First-principles data

Li2V4O9 in C2/c by r2SCAN => largest spin moment on one atom 1.090 μB
PdNiAuAg in Cm by PBE => density of states within about 0.2 eV of the Fermi level 1.000 states/eV per atom, mean Fermi velocity 2.731 10⁵ m/s, spin polarisation near the Fermi level -60.46 %, largest spin moment on one atom 0.481 μB
rock-salt CrN by revPBE (remark: not the ground state) => magnetic moment 1.32 μB per atom
tetragonal VIr, +1.5% biaxial strain in the (001) plane by r2SCAN => density of states within about 0.2 eV of the Fermi level 1.075 states/eV per atom, mean Fermi velocity 4.196 10⁵ m/s, mean in-plane stress, positive in tension 6.581 GPa
rutile TiO2 in P42/mnm, at 4.5 GPa by RPBE+U => volume 11.0 Å³ per atom; vs experiment: TiO2 (P42/mnm) at ambient pressure: volume 10.41 Å³/atom (diffraction)
WMoN2 in Pmm2, -2% biaxial strain in the (100) plane by optB86b-vdW => calculated band gap 0.00 eV
CrZrN2Cl in F222 by SevenNet-l3i5 (machine-learned potential) => highest zone-centre vibration of the computed cell 745.8 cm⁻¹
TiMoC in P3m1, +2.4% biaxial strain in the (10-10) plane by rev-vdW-DF2 (remark: doubtful: the cells may differ in a second way, such as a distortion that only some of them made, so their differences needn't come from the stated change) => density of states within about 0.2 eV of the Fermi level 0.480 states/eV per atom, mean Fermi velocity 2.701 10⁵ m/s, energy relative to the unstrained cell 10.25 meV/atom, mean in-plane stress, positive in tension 7.681 GPa
In4As3P in P-43m by PBE => volume 28.8 Å³ per atom
BaGa2ZrO6 in P4/mmm by rSCAN => hole mass (harmonic mean over directions) 1.181 m_e
AgAuRe2O8 in I-4 by PBEsol => electron effective mass 0.78 electron masses
WMoS4 in P-6m2, -3% biaxial strain in the (0001) plane by PBE0@PBE => calculated smallest direct gap 3.255 eV; vs experiment: unstrained Mo0.5W0.5S2 (alloy, P63/mmc): smallest direct gap 1.86 eV (300 K, A exciton transition energy, exciton binding not added)
ScZnInO4 in R3m by MACE-MPA-0+D3(BJ) (machine-learned potential) => shear modulus (Hill average) 49.05 GPa, Young's modulus (Hill average) 131.7 GPa, elastic constant C11 225.1 GPa, elastic constant C12 138.8 GPa, elastic constant C13 83.69 GPa, elastic constant C33 201.8 GPa
In5N2As3 in C2, -1.5% biaxial strain in the (001) plane by PBEsol => longest distance from As to its first shell of neighbours 2.641 Å, strain normal to the (001) plane 1.489 %
ZrTiCu2 in P4mm by MACE-MPA-0 (machine-learned potential) (remark: without LO-TO splitting) => highest zone-center phonon 225 cm⁻¹
AlIn3PAs3 in Pm, at 1.5 GPa by AM05 => calculated smallest direct gap 0.301 eV
Cr2V2O7 in Ima2 by PBE+U => magnetic moment 0.73 μB per atom
Mg2Cd2HgSe5 in P3m1 by PET-OMat-S (machine-learned potential) => volume 28.9 Å³ per atom
B2 NiGa by PBE => density 8.566 g/cm³, mean distance to the nearest neighbour 2.529 Å, lattice constant a 2.920 Å, mean distance from the Ga site to its 8 nearest neighbours 2.529 Å; vs experiment: a = 2.879 Å (β, CsCl type)
Ti4VN5 in R-3m by PBEsol => formation energy -1.80 eV per atom
SnWO5 in Pm by PBE0@PBE => calculated smallest direct gap 3.453 eV
Cd4SSeTe2 in Pm, +2.4% biaxial strain in the (001) plane by PBEsol => longest distance from Cd to its first shell of neighbours 2.855 Å, strain normal to the (001) plane -2.572 %
YPtBi in F-43m by r2SCAN => volume 25.1 Å³ per atom
Hg3SeTe2 in I-4m2 by WC => calculated band gap 0.00 eV